Simulation summary

compound, symmetry, system, theory, remark, result, expt.
Al5N3As2, C2, -, DFT-PBEsol, -, softest optical mode frequency at q = 0 (negative if unstable) 148.9 1/cm, -
rhombohedral AsB2Sb, R3m, -, DFT-PBEsol, -, computed direct band gap 1.132 eV, -
hexagonal AlRu3SnY, P-6m2, -, DFT-PBEsol, -, volume per atom 17.8 Å³/atom, -
tetragonal BaS3Ti, P4mm, -, hybrid DFT (HSE06), -, computed direct band gap 1.274 eV, "BaS3Ti (hexagonal room-temperature phase, P63cm): band gap 0.3 eV (300 K, scanning tunnelling spectroscopy)"
LiScTaCoCu2Al3, Pm, +1.6% biaxial strain in the (001) plane, DFT (r2SCAN), -, average DOS within approximately ±0.2 eV of the Fermi level 0.654 states/eV per atom; strain energy per atom 3.267 meV/atom; mean in-plane normal stress in the tension-positive convention 2.043 GPa, -
ScGaWO6, P-31c, -, PET-OMat-S+D3(BJ) (machine-learned potential), -, elastic stiffness c44 89.31 GPa; isotropic Poisson ratio (VRH) 0.293; isotropic aggregate VP 6.604 km/s; shear sound speed (polycrystalline) 3.574 km/s; Debye characteristic temperature from elastic data 527.8 K, -
tetragonal AuCo4, I4/m, spins ferromagnetic, DFT (LDA), -, magnetic moment 1.27 μB/atom, -
triclinic AgCuIn2S4, P1, -, DFT (r2SCAN), -, density ρ 4.812 g/cc; ⟨dNN⟩ 2.388 Å; unit cell dimension a 6.928 Å; lattice parameter b 6.934 Å; cell length c 8.043 Å, -
Rb2PdH6, Fm-3m, -1% biaxial strain in the (001) plane, mBJ, doubtful, harmonic average of the effective mass of holes over crystal directions 4.227 m₀, -
Al3BN2Sb2, Pm, on the lattice of Ga3BN2Sb2, BEEF-vdW, -, computed band gap Eg 0.00 eV, -
rhombohedral Al3O7Sb, R3m, on the lattice of Al3PO7, rSCAN, -, harmonic average of the effective mass of holes over crystal directions 2.015 m₀, -
NaReF6, Fm-3m, -, DFT (r2SCAN), -, magnetic moment 0.25 μB/atom, -
trigonal CsIO6Pd, P312, -, DFT-PBEsol, -, softest optical mode frequency at q = 0 (negative if unstable) 51.90 1/cm; average ε∞ 4.416; direction-averaged n(0) 2.102, -
cubic AgCoCuW, F-43m, -, DFT (LDA), doubtful, average DOS within approximately ±0.2 eV of the Fermi level 1.057 states/eV per atom; maximum atom-resolved spin moment 0.480 Bohr magnetons, -
tetragonal AlAu5, P4/mmm, -, EAM (force field), -, volume per atom 17.3 Å³/atom, -
monoclinic Se2Te, C2, -, r2SCAN+D3(BJ), -, enthalpy of formation -0.01 eV atom⁻¹, -